DFT results

A (11$\bar{2}$0) slab of BrCd$_{2}$ClH$_{2}$O$_{2}$ in P3m1, trigonal (film 9.2 angstroms in thickness) was studied in r²SCAN (remark: doubtful: it includes the strain energy of another functional's geometry), where its surface energy γ equals 0.4 J/m^2.
A (001) slab of Ge$_{2}$O$_{6}$Ti in C2, monoclinic (film 11.6 angstroms in thickness) was studied in GGA-PBEsol, where its surface energy γ equals 0.7 J/m^2.
Within r²SCAN, the point defect $\mathrm{V_{Zn}}$ (q = 0) in perovskite potassium trifluorozincate (35 atoms/cell) is found to have an average displacement of first-nearest-neighbor atoms away from the defect site of 0.207 Å and a maximum atomic displacement in the host lattice of 0.233 Å.
Within r²SCAN, AgCu$_{3}$O$_{2}$ in R$\bar{3}$m, rhombohedral is found to have a B$_{0}$ of 84 GPa.
Within PW91, the point defect $\mathrm{Al_{Sn}}$ in kesterite-type copper zinc tin sulfide (site fraction 1/4) (remark: doubtful: it includes the strain energy of another functional's geometry) is found to have an energy of substitution of -1.7 eV.
Cd$_{2}$MgSe$_{3}$ in I$\bar{4}$m2, tetragonal was studied in GGA-PBEsol, where its ΔE$_{f}$ equals -0.8 eV atom⁻¹.
Within SevenNet-l3i5 (machine-learned potential), a (100) slab of FPPbZn in P4/nmm, tetragonal (film 5.9 angstroms in thickness) is found to have a surface energy γ of 0.4 J/m^2.
A (11$\bar{2}$0) slab of wurtzite cadmium(II) oxide (film 7.3 angstroms in thickness) was studied in r²SCAN, where its surface energy γ equals 0.9 J/m^2. Experiment gives CdO (Fm-3m) a mean surface energy of 0.5 J/m² (rough surface enthalpy from heat of dissolution of powder, heat of solution calorimetry).
Within RPBE, face-centered cubic metallic lead is found to have a mean atomic volume of 34 Å3/atom. In the lab, it shows a volume of 30.32 Å³/atom (diffraction).
Within PET-MAD-S 1.6 (machine-learned potential), KCl (muriate of potash) is found to have a mean atomic volume of 31 Å3/atom. In experiments on it, the volume is 31.08 Å³/atom (298 K, diffraction).
Within GGA-PBE, Li$_{2}$NbO$_{6}$Ta in C2, monoclinic (remark: doubtful: it includes the strain energy of another functional's geometry) is found to have a mixing energy relative to LiNbO$_{3}$ and LiTaO$_{3}$ in the C2/m structure of 0.767 meV per atom.
Within AM05, the point defect $\mathrm{Zn_{Al}}$ in AlCGaO in P3m1, trigonal (site fraction 1/9) (remark: doubtful: it includes the strain energy of another functional's geometry) is found to have an energy of substitution of 0.4 eV.
The point defect $\mathrm{V_{P}}$ (q = 0) (site 2 of 6) in NbP$_{2}$Ta in Cm, monoclinic (36 atoms/cell) was studied in r²SCAN, where its density of electronic states g(E) within roughly 0.4 eV on either side of the Fermi level equals 0.282 states/eV per atom.
A neutral Fe-on-Si antisite in FeCo2Si in Fm-3m (32-atom cell) was studied in GGA-PBEsol, where its density of electronic states g(E) within roughly 0.4 eV on either side of the Fermi level equals 0.783 states/eV per atom, its degree of spin polarisation around E$_{F}$ equals -46.17 % and its largest atomic spin magnetic moment equals 2.639 Bohr magnetons.
Within HSE06@PBE, chalcopyrite lithium indium ditelluride is found to have a calculated energy band gap of 2.1 eV. In experiments on it, the band gap is 1.46 eV (chalcopyrite).
HfLaNaO$_{6}$Zr in Cm, monoclinic was studied in mBJ (remark: doubtful), where its conduction-band effective mass equals 4.03 m0.